DFT results

AlLa$_{2}$CaO (P4/mmm, no. 123) | SevenNet-0 (machine-learned potential) | lowest zone-centre optic mode frequency (negative when imaginary) -61.52 cm⁻¹
epsilon-InSe (P$\bar{6}$m2, no. 187) | rVV10 | formation energy from the elements -0.48 eV/atom; vs measured: InSe (R3m): formation enthalpy -118 kJ/mol (at 298 K)